crystal  space group  case  experimental value  method  remark  highest phonon wavenumber at q = 0 (without LO–TO splitting) [cm-1]
SiSn  F-43m  -  -  r²SCAN  without LO-TO splitting  349
Ge9Si5  R3m  -  -  MACE-MPA-0 (machine-learned potential)  without LO-TO splitting  375
1T-hafnium disulphide  P-3m1, #164  +1% axial strain in the [1-100] direction  unstrained HfS2 (P-3m1): highest zone-centre phonon = 338 cm⁻¹ (Raman at room temperature)  PBE+D3(BJ)  without LO-TO splitting  329
tungsten disulphide  -  nanosheet, in-plane εxx = εyy = +0.75%  -  GGA-PBEsol  without LO-TO splitting  435
tantala  Cmmm, #65  (001) in-plane biaxial strain of +1.6%  -  GGA-PBEsol  without LO-TO splitting  780
Cd4Be2SeTe5  Pmm2, #25  -  -  PET-MAD-S 1.6 (machine-learned potential)  without LO-TO splitting  440
Cr2InCuSe6  R3, #146  -  -  SevenNet-0 (machine-learned potential)  doubtful: it relaxed to a cell whose proportions differ from the given one's by over 8%; without LO-TO splitting  221
hafnium mononitride  P6_3/mmc, #194  -  -  PET-MAD-S 1.6 (machine-learned potential)  without LO-TO splitting  631
Co2Th  P6/mmm, #191  -  -  PET-OMat-S (machine-learned potential)  without LO-TO splitting  234
WGeSi  I4mm  at 12 GPa  -  PET-OMat-S (machine-learned potential)  without LO-TO splitting  380
Zn2Zr  Fd-3m, #227  cell parameters taken from TaZn2  -  r²SCAN+SOC  without LO-TO splitting  333
Ga5P4Sb  I-4, #82  -  -  MACE-MPA-0 (machine-learned potential)  without LO-TO splitting  351
Al2LuLaO6  I-42m, #121  -  -  GGA-PBE  without LO-TO splitting  736
willemite-II silicon nitride  -  external pressure of 16 GPa  Si3N4 (beta, P63/m) at ambient pressure: highest zone-centre phonon = 1045 cm⁻¹ (ceramic, 300 K, micro-Raman)  WC  without LO-TO splitting  990
YAg2P2  I4/mmm  -  -  GGA-PBE  without LO-TO splitting  291
SnGe  F-43m  -  -  GFN1-xTB (tight binding)  without LO-TO splitting  229